First-principles data

When the cesium rubidium zinc phosphide CsRbZn2P2 (space group P-3m1, trigonal) is calculated with DFT (r2SCAN), the atomic volume is 27.2 Å^3/atom.
When WSTe (space group Cm) is calculated with optB88-vdW, the atomic volume is 22.5 Å^3/atom.
When Ge3Si (space group I-42d, tetragonal) is calculated with hybrid DFT (HSE06), the atomic volume is 22.1 Å^3/atom.
When the molybdenum nitride MoN (space group R3m, rhombohedral) is calculated with optB88-vdW, the atomic volume is 10.1 Å^3/atom. Experimentally, MoN (P63mc) has a volume of 10.01 Å³/atom (diffraction).